First-principles data

DD-PBE0 run on tetragonal Sr₂SeF₂ (I4/mmm, tetragonal) finished: calculated energy gap = 4.94 eV
rSCAN run on monoclinic NbHfSi₂O₇ (C2, monoclinic), on the lattice of HfVSi2O7 finished: calculated energy gap = 0.00 eV
HSE06 run on hexagonal InTm₂ (P6₃/mmc, hexagonal), at 3 GPa finished: calculated energy gap = 0.00 eV
HLE16 run on Sn2STe (R-3m), at 2 GPa finished: calculated energy gap = 0.27 eV
HSE06 run on tetragonal ZnCaSiTe₄ (I4̄, tetragonal) finished: calculated energy gap = 2.23 eV
BEEF-vdW run on monoclinic Bi₃Zn₂Ca₂Sr₂As (Cm, monoclinic) (remark: doubtful: the gap is so narrow that the bands may be crossed or inverted) finished: calculated energy gap = 0.09 eV
HISS run on monoclinic Au₄V (C2/m, monoclinic) finished: calculated energy gap = 0.00 eV
DD-RSH-CAM run on Ge3Se5O (P1) finished: calculated energy gap = 2.19 eV
HSE06 run on tetragonal Zn₂ScSb (I4/mmm, tetragonal), on the lattice of ScAu2Sb finished: calculated energy gap = 0.00 eV
r2SCAN run on ε1-Cu3Ge (Pmmn), -1.5% uniaxial strain along [001], other dimensions held finished: calculated energy gap = 0.00 eV
HSE06 run on ZnO (R3m) finished: calculated energy gap = 2.48 eV; vs observed: ZnO (phase not stated): band gap = 3.2 eV (near room temperature)
B1WC run on monoclinic HgLi₂SiS₃Se (Cm, monoclinic) finished: calculated energy gap = 2.57 eV
HISS run on trigonal BAl₃N₂As₂ (P3m1, trigonal) finished: calculated energy gap = 0.00 eV
MS-PBEl run on GaAl2N3 (P-3m1), at 8 GPa finished: calculated energy gap = 3.44 eV; vs observed: GaAl2N3 (alloy, P63mc): band gap = 4.87 eV (film, optical transmittance and reflectance)
HISS+SOC run on hexagonal ordered Ba₀.₅Ca₀.₅ (P6₃/mmc, hexagonal) finished: calculated energy gap = 0.00 eV
MS-B86bl run on tetragonal PdZr₂Sb₃ (P4̄m2, tetragonal), +3% biaxial strain in the (001) plane finished: calculated energy gap = 0.00 eV
HSE06 run on tetragonal ordered Mg₀.₄Cd₀.₂Zn₀.₄Te (I4̄m2, tetragonal) finished: calculated energy gap = 2.27 eV
GW (G0W0 from PBE) run on rutile magnesium difluoride finished: calculated energy gap = 11.38 eV; vs observed: optical gap = 11.8 eV (single crystal, approximate one-photon absorption edge)
MN12-SX run on rock-salt ScN (Fm-3m) finished: calculated energy gap = 1.23 eV; vs observed: band gap = 0.9 eV
PBEsol+DMFT run on tetragonal Al₂AuNb (P4/mmm, tetragonal), -1% biaxial strain in the (100) plane finished: calculated energy gap = 0.00 eV
PBEsol+SOC run on L21 SnCo₂Mn, +1.5% biaxial strain in the (001) plane finished: calculated energy gap = 0.00 eV
HSE06 run on monoclinic TiIn₂F₆ (C2/m, monoclinic), +3% shear strain between [001] and [010] finished: calculated energy gap = 2.18 eV
HSE12 run on tetragonal NiCoLaP₂ (I4̄m2, tetragonal), -1% biaxial strain in the (001) plane (remark: doubtful: it relaxed to a cell whose proportions differ from the given one's by over 8%) finished: calculated energy gap = 0.00 eV
HSE06 run on orthorhombic Au₂GeSSe₂ (Cmc2₁, orthorhombic) (remark: doubtful: it relaxed to a cell whose proportions differ from the given one's by over 8%) finished: calculated energy gap = 2.05 eV